Q: What does r²SCAN+rVV10 give for MnIn2S2Se2 (P1) (on the lattice of MnGa2S2Se2)?
A: The largest local spin magnetic moment μ_spin is 4.227 μB.

Q: What does DFT-r2SCAN give for InTl₂Sc₃S₆ (C2/m)?
A: The calculated Eg (direct) is 1.524 eV.

Task: estimate the DFT-HSE06 result for Zn₃Cd₂S₂Te₃ (R3m) (P = 1.5 GPa).
Answer: volumetric change -2.757 %

Task: estimate the vdW-DF3-opt2 result for GeC₂N₄ (Pn3̄m).
Answer: mean atomic volume 23 Å³ per atom

Task: estimate the GW (G0W0@PBEsol) result for TiAs₂O₆Br₂ (P3̄) (remark: doubtful: the cells may differ in a second way, such as a distortion that only some of them made, so their differences needn't come from the stated change).
Answer: calculated Eg (direct) 3.912 eV

Task: estimate the AM05 result for Li2WOF5 (Cm).
Answer: calculated band gap 0.0 eV

Task: estimate the CAM-B3LYP result for Al₂GaB₂P₅ (R3m) (at the lattice parameters of GaAl₂B₂As₅).
Answer: calculated band gap 4.3 eV

Q: What does BEEF-vdW give for Ti2S3Te (P3m1)?
A: The heat of formation is -1.2 eV atom⁻¹.

Q: What does DFT-r2SCAN give for AlPd₂Y (P6₃/mmc) (P = 3 GPa)?
A: The mean atomic volume is 18 Å³ per atom.

Task: estimate the PET-OMat-S (machine-learned potential) result for Ga₃In₂As₃Sb₂ (R3m).
Answer: mean atomic volume 29 Å³ per atom

Q: What does rev-vdW-DF2 give for Ge₃Sb₄ (Fd3̄m)?
A: The mean atomic volume is 29 Å³ per atom.

Q: What does MACE-MPA-0 (machine-learned potential) give for AlY₂ScN₄ (I4̄) (remark: without LO-TO splitting)?
A: The ω_max(Γ) is 591 cm⁻¹.

Task: estimate the M11 result for AlBP₂ (Pmn2₁) (+2.4% strain along the [001] axis, no transverse cell relaxation).
Answer: calculated Eg (direct) 5.690 eV

Q: What does WC give for Mg₂BaP₂O₈ (P3̄)?
A: The elastic tensor component C33 is 102.6 GPa, the elastic tensor component C44 is 19.82 GPa, the Poisson's ratio from the Hill-averaged bulk and shear moduli is 0.364, the polycrystalline P-wave velocity is 5.765 km/s, the transverse sound velocity vt of the polycrystalline aggregate is 2.663 km/s and the Debye temperature (elastic) is 360.4 K.

As measured, unstrained SnS2 (P-3m1) has a band gap of 2.34 eV (indirect absorption edge at 5-300 K).
Task: estimate the TASK result for 2H-SnS2 (P-3m1) (-4.5% biaxial strain in the (0001) plane).
Answer: calculated band gap 2.1 eV

Q: What does PET-OMat-S (machine-learned potential) give for GaAl2P2Sb (Imm2)?
A: The Hill-averaged shear modulus GH is 37.11 GPa, the modulus of elasticity (Hill average) is 93.76 GPa, the Poisson's ratio from the Hill-averaged bulk and shear moduli is 0.263, the empirically estimated Vickers hardness is 5.604 GPa, the polycrystalline P-wave velocity is 5.665 km/s and the transverse sound velocity vt of the polycrystalline aggregate is 3.212 km/s.